DFT results

VS₂ (vanadium disulfide), isolated sheet
functional: PBEsol
net magnetization: 0.29 μ_B/atom

MnIr₃N (space group Pm-3m), on the lattice of Ir3CdN
functional: PW91
net magnetization: 0.96 μ_B/atom

Ni₈CoFe₃ (space group P2/m), +1.5% biaxial strain in the (010) plane
functional: r2SCAN
net magnetization: 1.36 μ_B/atom

NiBaSe₂ (space group R-3m)
functional: optB88-vdW
net magnetization: 0.00 μ_B/atom

PbSrFeBiO6 (space group F-43m), at 3 GPa
functional: PBEsol
remark: not the ground state
net magnetization: 0.29 μ_B/atom

CuAg₂Co₅ (space group P3m1)
functional: LDA
net magnetization: 0.96 μ_B/atom

CrCu₂F₆ (space group P4₂/mnm)
functional: PBE+U
net magnetization: 0.44 μ_B/atom

FeCl₂ (ferrous chloride) (space group C2/m), +3% biaxial strain in the (001) plane, other dimensions held
functional: PBEsol
remark: not the ground state
net magnetization: 0.00 μ_B/atom
measured: unstrained FeCl2 (R-3m): saturation moment per atom = 1.467 μB (single crystal, in a saturating field, 4.2 K, saturation magnetisation above the metamagnetic transition)

Fe (space group Fm-3m)
functional: r2SCAN
remark: doubtful
net magnetization: 2.83 μ_B/atom
measured: Fe (bcc ferrite (α)): saturation moment per atom = 2.22 μB

NiBr2, sheet
functional: LDA
net magnetization: 0.67 μ_B/atom

PbCo₃N (space group Pm-3m)
functional: PBEsol
net magnetization: 0.59 μ_B/atom

MnCdS₂ (space group C2/m), +3% biaxial strain in the (001) plane
functional: PBEsol
net magnetization: 0.00 μ_B/atom

CdNi₄Mn₂Si (space group R-3m)
functional: optB88-vdW
net magnetization: 0.95 μ_B/atom

NiPdCoFe (space group Pmmm), +1.2% shear strain between [001] and [100]
functional: PBEsol
net magnetization: 1.38 μ_B/atom
measured: unstrained NiPdCoFe (alloy, Fm-3m): saturation moment per atom = 1.453 μB (50 K, isothermal magnetization)

NiCo₂Fe (space group P-6m2)
functional: PBEsol
net magnetization: 1.59 μ_B/atom

O3-type sodium titanium disulfide
functional: PBE
net magnetization: 0.19 μ_B/atom